Crystal	Symmetry	measured	Theory	Theoretical band gap [eV]
Ba2YTaO6	P4/mmm	Ba2YTaO6 (Fm-3m): band gap = 4.6 eV (powder, diffuse reflectance)	LDA	2.4